First-principles data

Formula & Symmetry & Method & V/N [A^3/atom] & experiment \\
\hline
Rb$_{3}$Sb$_{2}$Br$_{9}$ & P$\bar{3}$m1, No. 164 & r2SCAN+rVV10 & 36 & volume = 37.89 Å³/atom (diffraction) \\
TaCoOsBe & F$\bar{4}$3m, No. 216 & r²SCAN & 13 & - \\
ErPdGa & Pnma, No. 62 & GGA-PBE & 19 & - \\
Lu2HfH2O4 & Imm2 & r²SCAN & 11 & - \\
Li$_{2}$Pd$_{3}$O$_{7}$ & P$\bar{3}$c1, No. 165 & r²SCAN & 11 & - \\
SmHS & P6$_{3}$/mmc, No. 194 & r²SCAN & 16 & - \\
RaSr$_{2}$Cl$_{6}$ & Immm, No. 71 & r2SCAN0 & 31 & - \\
Na2TeO4 & Pbcn & r²SCAN & 13 & volume = 13.22 Å³/atom (diffraction) \\